DFT results

When Ac8(AsO3)7(AsO4) in Pm is calculated with GW (G₀W₀@r2SCAN), the theoretical band gap is 5.13 eV.

We ran r2SCAN on hexagonal ScAuSi in P$\bar{6}$m2 and found that its theoretical band gap is 0.00 eV.

We ran GW (G₀W₀@r2SCAN) on K2NiF4-type K$_2$ZnF$_4$ and found that its theoretical band gap is 8.77 eV.

When KCa(N3)3 in R-3m is calculated with HSE06, the theoretical band gap is 4.68 eV.

We ran r2SCAN+rVV10 on tetragonal ScIrBi in I4mm and found that its theoretical band gap is 0.00 eV.

We ran HSE06 on Na3ScBr6 in R3 and found that its theoretical band gap is 4.70 eV.

We ran evGW0 on cubic Sr$_2$TiSiO$_6$ in Fm$\bar{3}$m and found that its theoretical band gap is 4.99 eV.

When trigonal Na$_3$CuF$_4$ in P$\bar{3}$m1 is calculated with DD-r2SCANH with spin-orbit coupling, the theoretical band gap is 6.41 eV.

When CuAlTe2 (I-42d) is measured, the band gap is 2.06 eV. When tetragonal CuAlTe$_2$ in I$\bar{4}$2d is calculated with HSE06, the theoretical band gap is 2.20 eV.

When cubic CO$_2$ in Pa$\bar{3}$ is calculated with DD-r2SCANH, the theoretical band gap is 12.20 eV.

When Li2LaIrH8 in P-3 is calculated with HSE06, the theoretical band gap is 2.95 eV.

We ran r2SCAN on trigonal Sc$_2$O$_2$S in P$\bar{3}$m1 and found that its theoretical band gap is 2.37 eV.

We ran r2SCAN+rVV10 on orthorhombic BaAc$_2$Pd$_3$ in Cmcm and found that its theoretical band gap is 0.00 eV.

When ZnAl2Se4 (I-4) is measured, the band gap is 3.5 eV (single crystal, 298 K). When cubic ZnAl$_2$Se$_4$ in Fd$\bar{3}$m is calculated with HSE06, the theoretical band gap is 2.49 eV.

When InTiSBr5 in P-1 is calculated with HSE06, the theoretical band gap is 2.62 eV.

We ran HSE06 on tetragonal Bi$_2$ThO$_4$Cl$_2$ in I4/mmm and found that its theoretical band gap is 3.28 eV.